First-principles data

CO2 (space group Pbcn) by r2SCAN meta-GGA => volume 15.1 Å³/atom [measured: CO2 (Pa-3): volume = 14.82 Å³/atom (150 K, diffraction)]
trigonal iron diselenide (space group P-3m1) by r2SCAN+rVV10 => volume 19.5 Å³/atom [measured: FeSe2 (Pnnm): volume = 16.52 Å³/atom (198 K, diffraction)]
rhombohedral Ti3Cu2TlRb3Se8 (space group R-3m) by r2SCAN meta-GGA => volume 24.4 Å³/atom
δ-potassium hexafluoroaluminate by r2SCAN meta-GGA => volume 15.6 Å³/atom
BiInTeSe (space group R-3m) by r2SCAN+rVV10 => volume 30.3 Å³/atom
rhombohedral Mn3BaS4 (space group R-3m) by r2SCAN meta-GGA => volume 20.5 Å³/atom
monoclinic InNiGe (space group P21/m) by r2SCAN meta-GGA => volume 18.1 Å³/atom
orthorhombic RuCu2Te3 (space group Pmn21) by r2SCAN+rVV10 => volume 20.9 Å³/atom
BiSc3Te6 (space group Pmc21) by r2SCAN+rVV10 => volume 31.7 Å³/atom
monoclinic titanyl nitrate (space group C2/c) by r2SCAN+rVV10 => volume 13.3 Å³/atom
monoclinic Mg2BiSe3F (space group P21/c) by r2SCAN+rVV10 => volume 22.1 Å³/atom
hexagonal W3Mg2O8 (space group P63mc) by r2SCANh => volume 11.0 Å³/atom
tetragonal Ni6KO12 (space group I4/m) by r2SCAN meta-GGA => volume 10.0 Å³/atom
monoclinic Ge3As6S (space group P2/m) by r2SCAN+rVV10 => volume 25.3 Å³/atom
CuPt3CrS5 (space group P-1) by r2SCAN+rVV10 => volume 17.6 Å³/atom
Bi2ZrO5 (space group P21/c) by r2SCAN+rVV10 => volume 13.7 Å³/atom
Co3O4 (space group Fd-3m) by r2SCAN+U+rVV10 => volume 9.4 Å³/atom [measured: volume = 9.43 Å³/atom (296 K, diffraction)]
orthorhombic platinum(II,IV) oxide (space group Cmmm) by r2SCAN meta-GGA => volume 13.1 Å³/atom
orthorhombic MnNb2 (space group Cmmm) by r2SCAN meta-GGA => volume 16.6 Å³/atom
monoclinic WSi2O7 (space group C2) by r2SCAN+rVV10 => volume 12.7 Å³/atom
trigonal Hf25Te52 (space group P-3) by rev-vdW-DF2 => volume 30.1 Å³/atom
GeSb2Se7 (space group P-1) by r2SCAN+rVV10 => volume 29.9 Å³/atom
orthorhombic FeCuBaF6 (space group P212121) by r2SCAN+U => volume 14.2 Å³/atom
AlGe (space group Pmma) by r2SCAN meta-GGA => volume 19.5 Å³/atom
orthorhombic Zr2O (space group Pnnm) by r2SCAN meta-GGA => volume 15.9 Å³/atom
PbTiO4 (space group Pbca) by r2SCAN+rVV10 => volume 11.4 Å³/atom
triclinic Ru5Fe3Ba2K2As4P4 (space group P1) by r2SCAN meta-GGA => volume 20.7 Å³/atom
monoclinic GaMn2Si (space group P21) by r2SCAN meta-GGA => volume 13.3 Å³/atom
Ba2As (space group I4/mmm) by r2SCAN+rVV10 => volume 40.0 Å³/atom [measured: volume = 38.07 Å³/atom (diffraction)]
orthorhombic InSrSi (space group Pnma), NM calculation by r2SCAN meta-GGA => volume 26.4 Å³/atom
monoclinic Pd4Nb3C3 (space group P21/m) by r2SCAN meta-GGA => volume 13.2 Å³/atom
Ag2HfO3 (space group P63cm) by r2SCAN meta-GGA => volume 15.2 Å³/atom